Simulation summary

ZrGeO4 (Cmmm), +3% biaxial strain in the (001) plane | MACE-MPA-0 (machine-learned potential) | volume 12.0 Å³/atom [lab value: unstrained ZrGeO4 (I41/a): volume = 10.41 Å³/atom (diffraction)]
TaNbO2Br4I2 (Cm), -0.8% uniaxial strain along [001] | rVV10 | volume 27.9 Å³/atom
Cs₂MgPbS₄ (cesium magnesium lead sulfide) (I4̄2m, No. 121) | SevenNet-l3i5 (machine-learned potential) | highest zone-centre vibration of the computed cell 312.8 cm⁻¹
BaB₂PbO₆ (R3̄, No. 148) | WC | hole mass (harmonic mean over directions) 2.625 m_e